DFT results

We ran rVV10 on C16Co2F24Se8 (P-1, No. 2) and found that its V/N is 15 Å3/atom.
We ran DFT (r2SCAN) on SrMoW5S8 (P1, No. 1) and found that its V/N is 19 Å3/atom.
When HgPb4S5 (R-3m, No. 166) is calculated with DFT (r2SCAN), the V/N is 25 Å3/atom.
When MnCo2In (Fm-3m, No. 225) is calculated with OFR2, the V/N is 13 Å3/atom.
We ran DFT (PBEsol) on CoAu5 (P4/mmm, No. 123) and found that its V/N is 16 Å3/atom.
We ran DFT (r2SCAN) on Cd2Zn5Te7 (R3m, No. 160) ((0001) plane strained biaxially by +1%) and found that its V/N is 31 Å3/atom.
We ran DFT (PBEsol) on MgZr3O (Cmcm) and found that its V/N is 18 Å3/atom.
In experiments on Ti3NiS6 (R-3), the volume is 16.95 Å³/atom (diffraction). When Ti3NiS6 (R-3, No. 148) is calculated with SevenNet-0 (machine-learned potential), the V/N is 17 Å3/atom.
When Ca8Co (Fm-3m, No. 225) (-0.75% axial strain in the [110] direction) is calculated with DFT (r2SCAN), the V/N is 38 Å3/atom.
When MnNi6 (C2/m, No. 12) is calculated with MEAM (force field), the V/N is 11 Å3/atom.
When Fe2IrB3 (R32, No. 155) is calculated with DFT (PBEsol), the V/N is 9 Å3/atom.
We ran HSE12s on Ti4Si3O (Cmmm, No. 65) and found that its V/N is 15 Å3/atom.
We ran PET-OMat-S+D3(BJ) (machine-learned potential) on Be2Hg6S5Se3 (P3m1, No. 156) and found that its V/N is 24 Å3/atom.
We ran rigid-ion Morse (force field) on LiAlSn2O6 (Pmm2) and found that its V/N is 12 Å3/atom.
When Ag3CuBr8 (R-3m, No. 166) (under 4 GPa) is calculated with OFR2, the V/N is 23 Å3/atom.
When Mg2AgO6I (R3, No. 146) (R3-ordered, unlike-pair fraction 100%) is calculated with DFT (PBEsol), the V/N is 12 Å3/atom.
When Ag5Al6 (Immm, No. 71) is calculated with DFT (PBEsol), the V/N is 17 Å3/atom.
When Cr4Mo (R-3m) is calculated with DFT (PBEsol), the V/N is 12 Å3/atom.
When HfP2O6F2 (P-3m1) is calculated with r2SCAN+D3(BJ), the V/N is 13 Å3/atom.
Measurements on C5H9NO3S (P1) find a volume of 9.70 Å³/atom (298 K, diffraction). When C5H9NO3S (P1, No. 1) is calculated with rVV10, the V/N is 9 Å3/atom.
We ran DFT (PBEsol) on ordered Pd5Se0.5S3.5 (P1, No. 1) (+1% axial strain in the [010] direction) and found that its V/N is 17 Å3/atom.
When ScKSnS4 (Imma) is calculated with r2SCAN+D3(BJ)-ATM, the V/N is 26 Å3/atom.
We ran HSE06+D3 on Hf4Se5S3 (Pm) (Pm order with 54% unlike pairs) and found that its V/N is 25 Å3/atom.
When Na2PtS2 (Immm, No. 71) is calculated with DFT (PBEsol), the V/N is 20 Å3/atom.